* SnGe7 [P-43m]: SevenNet-l3i5 (machine-learned potential) (remark: without LO-TO splitting) highest-frequency Γ mode without LO–TO splitting 227 cm^-1; vs experiment: Ge0.875Sn0.125 (alloy, diamond cubic, biaxially strained, Fd-3m): highest zone-centre phonon 295 cm⁻¹ (film, 125 K, Raman spectroscopy)
* cubic CaCl<sub>3</sub>Cs: DFT-PBE (remark: without LO-TO splitting) highest-frequency Γ mode without LO–TO splitting 236 cm^-1
* rhombohedral Bi<sub>2</sub>Se<sub>3</sub> [R-3m, No. 166], +1% biaxial strain in the (0001) plane: DFT (LDA) (remark: without LO-TO splitting) highest-frequency Γ mode without LO–TO splitting 177 cm^-1; vs experiment: unstrained Bi2Se3 (R-3m): highest zone-centre phonon 173 cm⁻¹ (Raman)
* Al2PSb [R3m], +1% biaxial strain in the (0001) plane, other dimensions held: MACE-MPA-0 (machine-learned potential) (remark: without LO-TO splitting) highest-frequency Γ mode without LO–TO splitting 398 cm^-1
* Ba<sub>2</sub>HfO<sub>4</sub> [I4/mmm, No. 139]: DFT-PBE (remark: without LO-TO splitting) highest-frequency Γ mode without LO–TO splitting 523 cm^-1
* half-Heusler TiPtSn [F-43m]: DFT-r2SCAN (remark: without LO-TO splitting) highest-frequency Γ mode without LO–TO splitting 217 cm^-1
* AlCo [Pm-3m, No. 221], on the lattice of RuAl: DFT-PBEsol (remark: without LO-TO splitting) highest-frequency Γ mode without LO–TO splitting 247 cm^-1
* tetragonal BiIO: PBE+D3(BJ) (remark: without LO-TO splitting) highest-frequency Γ mode without LO–TO splitting 429 cm^-1